Computed values

PET-OMAD-S (machine-learned potential) predicts that rock-salt LiF ([001] axis strained by +1.5%, remaining dimensions unchanged) has an energy relative to the unstrained cell of 0.713 meV/atom and a uniaxial stress, positive in tension of 1.799 GPa.
PBE0 predicts that CsAu$_3$Se$_2$ (#164) has a calculated band gap of 3.07 eV.
DFT (PBE) predicts that body-centered cubic Nb (-1.5% isotropic strain within the (001) plane) has a density of states within about 0.2 eV of the Fermi level of 1.471 states/eV per atom, a mean Fermi velocity of 5.707 10⁵ m/s, a Drude plasma energy (mean over directions) of 9.485 eV, a Drude plasma energy (in the basal plane) of 9.565 eV, a Drude plasma energy (along c) of 9.321 eV and a resistivity times mean free path, ρλ (mean over directions) of 3.790 10⁻¹⁶ Ω m². In the lab, unstrained Nb (Im-3m) shows a plasma energy of 7.91 eV (from infrared Drude fit, optical), a plasma energy of 7.21 eV (from infrared Drude fit, optical) and a product of resistivity and mean free path of 3.7 10⁻¹⁶ Ω m² (the empirical constant of Goodman and Kuhn).
DFT (PBEsol) gives Ni2TlS2 (I4/mmm) (remark: without LO-TO splitting) a top optical phonon of 316 cm⁻¹.
DFT (PBEsol) predicts that delafossite YCuO$_2$ (#166) has a bulk modulus of 128 GPa.
DFT (PBEsol) predicts that gamma-TiAl has a density of states within about 0.2 eV of the Fermi level of 0.907 states/eV per atom, a mean Fermi velocity of 3.679 10⁵ m/s, a Drude plasma energy (mean over directions) of 4.915 eV, a Drude plasma energy (in the basal plane) of 5.090 eV, a Drude plasma energy (along c) of 4.544 eV and a resistivity times mean free path, ρλ (mean over directions) of 8.680 10⁻¹⁶ Ω m².
DFT (PBEsol) predicts that RbO$_2$ (#139) has an energy of formation of -0.83 eV per atom. Experimentally, RbO2 (CaC2 type, I4/mmm) has a formation enthalpy of -288 kJ/mol, or -0.995 eV/atom.
DFT (LDA) predicts that NaLi$_2$Bi (#225) has a hole mass (harmonic mean over directions) of 0.133 m_e.
DFT (r2SCAN) gives rock-salt TaC (Fm-3m) (-0.5% biaxial strain in the (001) plane) a density of states within about 0.2 eV of the Fermi level of 0.301 states/eV per atom, a mean Fermi velocity of 10.02 10⁵ m/s, a Drude plasma energy (mean over directions) of 8.504 eV, a Drude plasma energy (in the basal plane) of 8.527 eV, a Drude plasma energy (along c) of 8.457 eV and a resistivity times mean free path, ρλ (mean over directions) of 6.935 10⁻¹⁶ Ω m². When unstrained TaC (Fm-3m) is measured, the plasma energy is 7.9 eV (fit to optical phase data).
DFT (LDA) gives Cs$_3$RbF$_4$ (#221) a bulk modulus of 35 GPa.
BKS (force field) gives alpha-quartz SiO$_2$ (#152) (uniaxially strained by +2.4% along [0001]) an energy relative to the unstrained cell of 2.276 meV/atom and a uniaxial stress, positive in tension of 2.371 GPa.
PET-OMat-S (machine-learned potential) predicts that TiSiC$_2$ (#115) has a volume of 12.0 Å³ per atom.